Calculated properties

DFT-r2SCAN predicts that Sr2ScPd4Ge3 in P-4m2, #115 has a ρλ product along the least favorable axis of 45.8 ×10⁻¹⁶ Ω m².

r2SCAN+U predicts that Mn2FeO4 in I41/amd, #141 has a formation energy from the elements of -1.90 eV atom⁻¹.

r2SCAN+rVV10 predicts that Ag2ZnAlSe4 in I-4 has a magnitude of the Al quadrupole coupling constant of 0.422 MHz, a highest zero-field quadrupole resonance frequency of the Al nuclei of 0.127 MHz, a zz component of the Se electric-field-gradient tensor in its principal axis system of 4.92 ×10²¹ V/m² and an asymmetry parameter of the electric field gradient at Se of 0.64.

DFT-r2SCAN predicts that CuV2Se2S2 in F-43m, #216 has an atomic volume of 18.3 A^3/atom.

r2SCAN+rVV10 predicts that Y5BiSb4 in R-3m, #166 has a reflectivity (450 nm) of 39 %, a reflectivity (550 nm) of 39 %, a reflectivity (633 nm) of 39 % and a reflectivity (650 nm) of 40 %.

DFT-r2SCAN predicts that TmAu3Al7 in R-3c, #167 has an ω_p of 3.53 eV, a v_F,rms of 6.88 ×10⁵ m/s, a product of resistivity and mean free path of 28.7 ×10⁻¹⁶ Ω m², a smallest intraband plasma frequency of 2.14 eV, a plasma frequency along the direction where it is highest of 4.05 eV and a resistivity–mean free path product along the best axis of 22.5 ×10⁻¹⁶ Ω m².

DFT-r2SCAN predicts that Cs2Rb2IrO4 in C2/m, #12 has a B_0 of 28 GPa.

r2SCAN+rVV10 gives TlAuSe in Imma, #74 a zz component of the Tl electric-field-gradient tensor in its principal axis system of -15.3 ×10²¹ V/m², an asymmetry parameter of the electric field gradient at Tl of 0.61, a zz component of the Se electric-field-gradient tensor in its principal axis system of -23.1 ×10²¹ V/m² and an asymmetry parameter of the electric field gradient at Se of 0.06.

r2SCAN+U predicts that Sr2CuO2Cl2 in I4/mmm, #139 has a formation energy from the elements of -2.41 eV atom⁻¹.

DFT-r2SCAN gives Co3Ni2Ir4 in C2/m an orbital-resolved DOS at E_F for Co 3d (eV⁻¹ per Co atom) of 0.85, an orbital-resolved DOS at E_F for Ni 3d (eV⁻¹ per Ni atom) of 0.90 and an orbital-resolved DOS at E_F for Ir 5d (eV⁻¹ per Ir atom) of 0.91.

DFT-r2SCAN gives LaCo2Ge in P63/mmc, #194 an imaginary part of the interband dielectric function at 3 eV of 10 and an imaginary part of the interband dielectric function at 5 eV of 7.0.

DFT-r2SCAN predicts that YSc2 in R-3m, #166 has an orbital-resolved DOS at E_F for Y 4d (eV⁻¹ per Y atom) of 0.69 and an orbital-resolved DOS at E_F for Sc 3d (eV⁻¹ per Sc atom) of 0.69.

DFT-HSE06 gives Na2SnO3 in C2/m, #12 a calculated energy band gap of 4.39 eV. When Na2SnO3 (C2/c) is measured, the band gap is 4.2 eV (powder, diffuse reflectance at room temperature).

DFT-r2SCAN predicts that LaRh3Ge2 in Imma, #74 has a magnitude of the Ge quadrupole coupling constant of 37.5 MHz and a highest zero-field quadrupole resonance frequency of the Ge nuclei of 5.82 MHz.

DFT-r2SCAN gives CuAuSe3S in P21/m a magnitude of the S quadrupole coupling constant of 36.3 MHz and a highest zero-field quadrupole resonance frequency of the S nuclei of 18.8 MHz.

DFT-r2SCAN predicts that Ca2PtAu3Sn4 in P-4m2, #115 has a bare Drude plasma energy of 5.37 eV, a minimum principal-axis bare plasma energy ħω_p,min of 4.65 eV, a lowest bulk plasmon energy of 12.18 eV, a localised surface plasmon Q factor (−ε_1/ε_2) for 633 nm light of 0.37, an α_s (opaque sample) of 36 % and a light transmittance τ_v of a 10 nm layer of 37 %.